We ran DFT (PBE) on the (100) surface of BaSrZr₂O₆ in I-42m, tetragonal (8.8 Å thick film) and found that its IP is 5.73 eV.

We ran PW91 on the (110) surface of zinc-blende GaP in F-43m (5.8 Å film) and found that its IP is 5.48 eV. In experiments on it, the ionisation energy is 6.01 eV ((110) face).

We ran r2SCAN meta-GGA on the (11-20) surface of InScO3 in R3c (10.9 Å film) and found that its IP is 6.80 eV.

We ran DFT-LDA on the (11-20) surface of ScZnAlO4 in R3m (4.9 Å film) and found that its IP is 6.10 eV.

When a 2D slab of BiSbS₃ is calculated with HSE06 hybrid DFT, the IP is 6.33 eV.

When the (11-20) surface of Sn3CGe2 in P3m1 (4.1 Å film) is calculated with PBE+rVV10L, the IP is 4.50 eV.

We ran DFT (PBE) on the (11-20) surface of CdHgSSe in R3m (8.4 Å film) and found that its IP is 5.55 eV.

When the (001) surface of TiO₂ in Pnma, orthorhombic (18.0 Å thick film) is calculated with DFT (PBEsol), the IP is 6.64 eV. Experimentally, TiO2 (P42/mnm) has an ionisation energy of 7.57 eV (single crystal, (001) face, UPS work function plus XPS valence-band edge).

When the (11-20) surface of InAl2P3 in P3m1 (8.0 Å film) is calculated with DFT (PBE), the IP is 5.59 eV.

When a 2D slab of Janus SnSSe in P3m1, trigonal (4 layers thick) is calculated with DFT-LDA (remark: doubtful), the IP is 5.82 eV.

When the (100) surface of HfGeO₄ in Cmmm, orthorhombic (13.1 Å thick film) is calculated with DFT (PBEsol), the IP is 7.91 eV.

We ran vdW-DF2 on the (110) surface of cubic diamond (C) (H-terminated 18.9 Å slab) and found that its IP is 3.64 eV.